r²SCAN run on SrCo2H6 in Pmma, no. 51 finished: max. atomic moment = 1.39 μ_B, μ_0M_s = 0.00 T, unsigned degree of spin polarisation at EF = 0.00 %, energy by which FM order is favored over the best competing order = -11 meV per magnetic atom
r²SCAN run on alpha-SrSiO3 in C2/c, (10-1) surface finished: ionization energy = 6.5 eV
r²SCAN run on C2N2 in Pbca, no. 61 finished: V/N = 18 Å³/atom
HSE06 run on Ba3(BO3)P in P63/mmc, no. 194 finished: calculated energy band gap = 2.3 eV
r²SCAN run on SnV2O6(0001) in P-31m, no. 162 finished: γ_surf = 0.6 J m-2
AFQMC on cohesion (against r²SCAN+rVV10) run on Rb2P2S6 in Immm finished: cohesive energy correction ΔE_coh from AFQMC = -0.05 eV per atom
r²SCAN+rVV10 run on brucite Mg(OH)2 in P-3m1 finished: V/N = 8 Å³/atom; vs measured: volume = 8.20 Å³/atom (diffraction)
AFQMC on the volume (with the RPA's size correction and r²SCAN's curve) run on cubic perovskite PbZrO3 finished: auxiliary-field QMC bulk modulus B = 172.9 GPa, equilibrium volume V0 from auxiliary-field QMC = 14.20 Å³/atom; vs measured: PbZrO3 (orthorhombic (I), Pbam): bulk modulus = 154 GPa (K0' fixed at 4, Birch-Murnaghan fit, X-ray diffraction); PbZrO3 (Pbam): volume = 14.25 Å³/atom (300 K, diffraction)
r²SCAN run on PdIrO4 in P2/m, no. 10 finished: modulus of elasticity in shear = 94 GPa, Young modulus = 244 GPa
r²SCAN run on Zr2S3 in P21/m, no. 11 finished: V/N = 21 Å³/atom
r²SCAN run on GdNi7O12 in Im-3, (301) surface finished: γ_surf = 1.8 J m-2
G₀W₀@HSE06 with spin-orbit coupling run on hexagonal Ge2Sb2Te5 finished: E_inv (G0W0, negative for inverted bands) = -0.70 eV, G₀W₀ margin of the topological class = 0.70 eV